With rVV10, we obtain for ordered PtS0.75Te1.25 (#156) a density of states N(E) averaged over approximately E_F ± 0.4 eV of 0.392 states/eV per atom. With HSE06, we obtain for the (010) surface of Ge4S2SeTe (P21/m) (9.8 Å film) a valence band maximum below the vacuum level of 4.84 eV. Calculations on La6AuAg2 (#164) with LDA yield a density of states N(E) averaged over approximately E_F ± 0.2 eV of 1.039 states/eV per atom. Calculations on neutral Ga on the Ir site (site 2 of 3) in Y2Ir4GaGe3 (#115) (30-atom supercell, referenced to the pure elements) with HSE06 (remark: doubtful: it includes the strain energy of another functional's geometry) yield a formation energy of 1.79 eV. With PBEsol, we obtain for NbV2Ir5 (#38) a ΔE_f of -0.51 eV/atom. Calculations on a Si dopant on a C site (site 2 of 2) in TiNbC (#160) (1 out of 8) with r²SCAN+SOC yield a density of states N(E) averaged over approximately E_F ± 0.4 eV of 0.613 states/eV per atom. Calculations on a Fe dopant on a Nb site in Nb3S4 (#176) (16.7% Fe doping) with LDA yield a density of states N(E) averaged over approximately E_F ± 0.4 eV of 0.472 states/eV per atom, a spin polarization ratio near the Fermi energy of -1.68 %, a total magnetization of the cell of 2.199 Bohr magnetons and a maximum site-projected spin moment of 2.367 Bohr magnetons. Calculations on Ga2Al5GeSb8 (#5) (dopants far apart) with HSE06 (remark: doubtful: it includes the strain energy of another functional's geometry) yield an E_int of the pair (< 0 for attraction) of -0.078 eV. With PBEsol, we obtain for a Sb dopant on a Te site (next to 1 Ag and 3 Ga) in AgGaTe2 (#160) (1 out of 14) a substitution energy E_sub of 0.07 eV. With PET-MAD-S 1.6 (machine-learned potential), we obtain for Cs2SnCl2At2 (#139) a B_0 of 14 GPa. With HSE06, we obtain for a (110) slab of chalcopyrite BeGeN2 (4.4 Å thick film) a calculated smallest direct gap of 2.277 eV. In experiments on bulk BeGeN2 (Pmc21), the band gap is 4.9 eV (powder, diffuse reflectance). With PBEsol+DMFT, we obtain for a neutral Al vacancy (14-fold site) in MnCo3Al4 (#123) (32 atoms/cell) a largest screened d-shell local moment in the paramagnetic phase of 2.721 Bohr magnetons and a largest unscreened (instantaneous) d-shell local moment of 3.074 Bohr magnetons. Calculations on TaMo2S6 (#8) with r²SCAN+D3(BJ) yield a lattice parameter a of 16.82 angstrom, a lattice parameter b of 3.235 angstrom, a unit-cell edge length c of 6.311 angstrom, a calculated density of 5.725 g/cc, an average nearest-neighbor distance ⟨d_NN⟩ of 2.409 angstrom and a β angle of the conventional unit cell of 107.2 degrees. With r2SCAN, we obtain for the (101) surface of CaPd4Sn2 (I4/mcm) (11.6 Å film) an average nearest-neighbor distance ⟨d_NN⟩ of 2.693 angstrom, a z_max − z_min of the slab's atomic positions of 10.99 angstrom and a shortest interatomic distance of 2.620 angstrom. Calculations on FrAlGe (#129) with PBEsol yield a B_0 of 13 GPa. With PBEsol, we obtain for Nb2TiVS6O2 (#12) a V/N of 16.7 Å³/atom.